{"formula": "cubic SnZrBa2O6", "sg": "Fm-3m", "xc": "DFT-r2SCAN", "cell volume per atom [Å³ per atom]": 14}
{"formula": "InAl2P2Sb", "sg": "I-4m2", "case": "at 8 GPa", "xc": "DFT-r2SCAN", "cell volume per atom [Å³ per atom]": 23}
{"formula": "tetragonal PoGa2S4", "sg": "I4/m", "xc": "DFT (LDA)", "cell volume per atom [Å³ per atom]": 23}
{"formula": "tetragonal ordered Ca2Sb0.5As0.5", "sg": "P4/mmm", "xc": "HSE12", "cell volume per atom [Å³ per atom]": 31}
{"formula": "orthorhombic potassium calcium bromide (KCaBr3)", "sg": "Cmcm", "xc": "DFT-PBEsol", "cell volume per atom [Å³ per atom]": 31}
{"formula": "B4AsSb3", "sg": "I-42m", "xc": "DFT-r2SCAN", "cell volume per atom [Å³ per atom]": 17}
{"formula": "trigonal Pt2Hf3", "sg": "P-3m1", "xc": "MS-B86bl", "cell volume per atom [Å³ per atom]": 21}
{"formula": "MnP-type vanadium monosulfide", "xc": "DFT-HSE06", "cell volume per atom [Å³ per atom]": 13, "expt.": "volume = 14.11 Å³/atom (diffraction)"}
{"formula": "SnPbZn2SeTe3", "sg": "Pm", "xc": "DFT-r2SCAN", "cell volume per atom [Å³ per atom]": 31}
{"formula": "LaSc4", "sg": "I4/mmm", "case": "+1.2% uniaxial strain along [001]", "xc": "SevenNet-l3i5 (machine-learned potential)", "cell volume per atom [Å³ per atom]": 27}
{"formula": "rhombohedral NbTaAgLiO6", "sg": "R3", "xc": "rSCAN", "cell volume per atom [Å³ per atom]": 12}
{"formula": "rhombohedral GaTi2N", "sg": "R-3m", "xc": "rev-vdW-DF2", "cell volume per atom [Å³ per atom]": 13}
{"formula": "InGa2N3", "sg": "P3m1", "xc": "GFN1-xTB (tight binding)", "cell volume per atom [Å³ per atom]": 14}
{"formula": "orthorhombic ZrKF5", "sg": "Immm", "xc": "DFT-r2SCAN", "cell volume per atom [Å³ per atom]": 20, "expt.": "ZrKF5 (P-1): volume = 13.64 Å³/atom (293 K, diffraction)"}
{"formula": "orthorhombic ordered Ba0.5Sr0.5O2", "sg": "Cmmm", "xc": "DFT-PBEsol", "cell volume per atom [Å³ per atom]": 15}
{"formula": "tetragonal AlNi2Pd", "sg": "P4/mmm", "xc": "DFT-PBEsol", "cell volume per atom [Å³ per atom]": 12}
{"formula": "tetragonal InCu2Rh", "sg": "P4/mmm", "case": "+2.4% uniaxial strain along [001]", "xc": "r2SCAN+D3(BJ)-ATM+SOC", "cell volume per atom [Å³ per atom]": 14}
{"formula": "monoclinic Hg3STeSe", "sg": "Cc", "xc": "DFT-PBEsol", "cell volume per atom [Å³ per atom]": 29}
{"formula": "tetragonal Pb5CuY", "sg": "P4/mmm", "xc": "DFT-PBEsol", "cell volume per atom [Å³ per atom]": 27}
{"formula": "orthorhombic Ga2Ru", "sg": "Fddd", "xc": "DFT (LDA)", "cell volume per atom [Å³ per atom]": 14}
{"formula": "orthorhombic CSi7", "sg": "Amm2", "xc": "DFT (LDA)", "cell volume per atom [Å³ per atom]": 17}
{"formula": "GaSeCl", "sg": "P21/m", "xc": "r2SCAN+D3(BJ)", "cell volume per atom [Å³ per atom]": 26}
{"formula": "monoclinic hafnium molybdate", "sg": "C2/c", "xc": "DFT-PBEsol", "cell volume per atom [Å³ per atom]": 13}
{"formula": "tetragonal ordered Sn0.25Ge0.75", "sg": "I-42d", "xc": "DFT (LDA)", "cell volume per atom [Å³ per atom]": 25}
{"formula": "rhombohedral LiNaRbP", "sg": "R3m", "xc": "PET-OMat-S (machine-learned potential)", "cell volume per atom [Å³ per atom]": 29}
{"formula": "monoclinic W4S6TeSe", "sg": "Cm", "xc": "HSE06+D3", "cell volume per atom [Å³ per atom]": 19}
{"formula": "rock-salt NbC", "sg": "Fm-3m", "case": "+0.75% uniaxial strain along [111]", "xc": "MEAM (force field)", "cell volume per atom [Å³ per atom]": 12, "expt.": "unstrained NbC (Fm-3m): volume = 11.16 Å³/atom (diffraction)"}
{"formula": "monoclinic KCsGe2F6", "sg": "Pm", "xc": "N12", "cell volume per atom [Å³ per atom]": 21}
{"formula": "BaSrBiAsO6", "sg": "R3", "xc": "DFT-PBEsol", "cell volume per atom [Å³ per atom]": 14}
{"formula": "tetragonal ZnAu2TiLa", "sg": "I-4m2", "xc": "DFT-PBEsol", "cell volume per atom [Å³ per atom]": 21}
{"formula": "orthorhombic ScSbS2F2", "sg": "Pmn21", "xc": "optB88-vdW", "cell volume per atom [Å³ per atom]": 20}
{"formula": "cubic Ga3Ca", "sg": "Pm-3m", "xc": "PET-OMat-S (machine-learned potential)", "cell volume per atom [Å³ per atom]": 21}